We ran r2SCAN+D4 on Ga$_{2}$SiS$_{2}$ in P$\bar{3}$m1, no. 164 and found that its enthalpy of formation is -0.60 eV per atom. When Ba$_{3}$Sr$_{6}$In$_{2}$As$_{6}$Te$_{3}$ in Aem2, no. 39 is calculated with HSE, the theoretical minimum vertical gap between the valence and conduction bands is 1.51 eV and the theoretical E$_{g}$^SOC is 1.40 eV. We ran RPBE on the (131) Sc$_{3}$SiTe$_{2}$ surface in C2/m, no. 12 (remark: on (131), next to Sc and Si) and found that its DFT-RPBE N$_{2}$ dissociation barrier starting from the gas-phase molecule is 0.96 eV and its E$_{ads}$(dissociated N$_{2}$, adjacent fragments, RPBE) is -1.71 eV. We ran r²SCAN on Li$_{2}$Ba$_{2}$Mg$_{2}$Al$_{2}$GeSiN$_{8}$ in C2, no. 5 and found that its volume is 12.6 Å^3/atom. We ran r2SCAN+rVV10 on CuMg12Zn2MoTe16 in I-42m (remark: the magnetic order is undecided) and found that its magnetic moment per atom is 0.09 μB/atom. We ran the study of doping limits (r2SCAN+rVV10, against HSE06's band edges) on CaIn$_{2}$As$_{2}$ in P6$_{3}$/mmc, no. 194 and found that its p-type Fermi-level pinning energy above the valence-band maximum is -1.20 eV and its n-type dopability limit below the conduction-band minimum (CBM) is -0.17 eV. When PbSn3O8 in P-3m1 is calculated with G₀W₀@r2SCAN, the theoretical G0W0 band gap is 3.15 eV. We ran r²SCAN on Sr$_{3}$CdB$_{8}$S$_{16}$ in P2, no. 3 and found that its ρ is 3.01 g cm⁻³, its energy above the convex hull of competing phases is 26 meV atom⁻¹ and its cohesive energy per atom is 4.63 eV per atom. We ran r²SCAN on Cu$_{3}$Sc$_{2}$AlO$_{6}$ in R$\bar{3}$c, no. 167 and found that its enthalpy of formation is -2.46 eV per atom. When Ca$_{2}$Lu$_{3}$GaSi$_{2}$O$_{12}$ in I4$_{1}$/acd, no. 142 is calculated with an estimate of Ce³⁺'s light (PBEsol ΔSCF and a learned potential's force constants, scaled to measurement), the estimated Ce³⁺ 5d→4f emission energy is 2.56 eV. When the (001) surface of Rb2Cu2ZrTe4 in C222 is calculated with r2SCAN+rVV10, the surface formation energy is 0.43 J m-2. When Ta$_{3}$Al in Pm$\bar{3}$n, no. 223 is calculated with a learned potential, on slabs that it relaxed and DFT didn't, the average surface energy of the equilibrium crystal shape from slabs relaxed with a machine-learned potential rather than DFT is 2.52 J m-2, the percentage area of the dominant form in the equilibrium habit, from slabs optimised with a machine-learned interatomic potential and not DFT is 63 %, the flatness of the equilibrium crystal shape from slabs relaxed with a machine-learning potential rather than DFT is 1, the elongation of the Wulff construction from slabs optimized with a machine learning interatomic potential but not with DFT is 1 and the sphericity Ψ of the Wulff construction from slabs optimized with a machine-learned interatomic potential and not with DFT is 0.98. We ran the study of adsorption in HSE06+D4 (starting from r2SCAN's structures) on the (20$\bar{1}$) La$_{4}$PdO$_{7}$ surface in C2/m, no. 12 and found that its HSE06+D4 adsorption energy of hydrogen is -0.45 eV. When Ca$_{6}$Cu$_{5}$AuBiP$_{5}$ in P$\bar{6}$2m, no. 189 is calculated with r2SCANh, the ρ is 5.20 g cm⁻³ and the energy above the convex hull of competing phases is 52 meV atom⁻¹. When the (311) Pt$_{9}$Ge$_{2}$As$_{6}$ surface in Fm$\bar{3}$m, no. 225 is calculated with r2SCAN+rVV10 (remark: perhaps lowered by a distortion), the surface formation energy is 1.20 J m-2. We ran r2SCAN+rVV10 on Rb2PbBr4 in Pbam and found that its incompressibility is 17 GPa.